compound & symmetry & observed & theory & remark & formation energy per atom [eV/atom] \\
\hline
trigonal Fr2ThI6 & P-3m1, trigonal & - & MS2 & doubtful: it includes the strain energy of another functional's geometry & -1.6 \\
TlCdCrCl6 & P312 & - & HSE & - & -1.3 \\
tetragonal YIrSi3 & I4mm, tetragonal & - & BLYP & doubtful: it includes the strain energy of another functional's geometry & -0.6 \\
hexagonal Ti3Fe3As2P & P-6, hexagonal & - & rSCAN & doubtful: it includes the strain energy of another functional's geometry & -0.7 \\
orthorhombic Au4Li3 & Immm, orthorhombic & - & HSE & - & -0.5 \\
orthorhombic BaNiGa2 & Cmcm, orthorhombic & - & PET-OMat-S (machine-learned potential) & - & -0.4 \\
CaIrAl5Ga & P4mm & - & SCAN+rVV10 & doubtful: it includes the strain energy of another functional's geometry & -0.6 \\
trigonal TaMoFe4 & P-3m1, trigonal & - & HSE & doubtful: it includes the strain energy of another functional's geometry & 0.3 \\
hexagonal URe2 & P6_3/mmc, hexagonal & - & r²SCAN & - & 0.0 \\
monoclinic Mg3La3Cu3As2P4 & Cm, monoclinic & - & GGA-PBEsol & - & -0.9 \\
hexagonal CaAu2Al & P6_3/mmc, hexagonal & - & HSE & doubtful: it includes the strain energy of another functional's geometry & -0.7 \\
orthorhombic La2Y2PtCu3 & Pmm2, orthorhombic & - & MACE-MPA-0 (machine-learned potential) & - & -0.5 \\
monoclinic Ta6W2SeSTe14 & Pm, monoclinic & - & MS-PBEl & doubtful: it includes the strain energy of another functional's geometry & -0.3 \\
trigonal Hf2N & P-3m1, trigonal & - & HSE & doubtful: it includes the strain energy of another functional's geometry & -1.3 \\
monoclinic CoPd2PtNi8B4 & Cm, monoclinic & - & SevenNet-l3i5 (machine-learned potential) & - & -0.2 \\
trigonal Ta2N & P-31m, trigonal & formation enthalpy = -270.7 kJ/mol (298.15 K, combustion bomb calorimetry) & PET-MAD-S 1.6 (machine-learned potential) & - & -1.0 \\
Fe4As3PSe4 & P1 & - & HSE & - & 0.0 \\
hexagonal Sr6RhSb2 & P-62m, hexagonal & - & PET-OMAD-S (machine-learned potential) & - & -0.6 \\
trigonal Sc2CF2 & P-3m1, trigonal & - & rVV10 & - & -2.6 \\
tetragonal MgTl2SiSe4 & I-42m, tetragonal & - & r²SCAN & - & -0.8 \\
tetragonal FeRh2Sn & I4/mmm, tetragonal & - & SOGGA & doubtful: it includes the strain energy of another functional's geometry & -0.3 \\
NbW8 & I4/mmm & - & r²SCAN+SOC & doubtful: it includes the strain energy of another functional's geometry & 0.0 \\
Hf3S4Te2 & C2/m & - & PET-MAD-S 1.6 (machine-learned potential) & doubtful: it includes the strain energy of another functional's geometry & -1.5 \\
orthorhombic Cs2PtBi2 & Cmcm, orthorhombic & - & r²SCAN & - & -0.5 \\
Mo3VSe7Te & P3m1 & - & r²SCAN+D3(BJ) & - & -0.7 \\
orthorhombic Pb2SiO4 & Pnma, orthorhombic & Pb2SiO4 (phase not stated): formation enthalpy = -1376.5 kJ/mol & SCAN+rVV10 & doubtful: it includes the strain energy of another functional's geometry & -2.1 \\
monoclinic SrYAuSe3 & P2_1/m, monoclinic & - & r²SCAN & - & -1.7 \\
monoclinic Mg2Cd2HgS5 & Cm, monoclinic & - & rSCAN & doubtful: it includes the strain energy of another functional's geometry & -1.0 \\
monoclinic V2NiSi2 & C2/m, monoclinic & - & TM & doubtful: it includes the strain energy of another functional's geometry & -0.6 \\
orthorhombic SrMg4Ga2 & Cmmm, orthorhombic & - & PET-OMAD-S (machine-learned potential) & - & -0.2 \\
monoclinic InGa3Al8As12 & Cm, monoclinic & - & GGA-PBEsol & - & -0.4 \\
orthorhombic Ag2GeS2Se & Cmc2_1, orthorhombic & - & LDA & doubtful: it includes the strain energy of another functional's geometry & -0.2 \\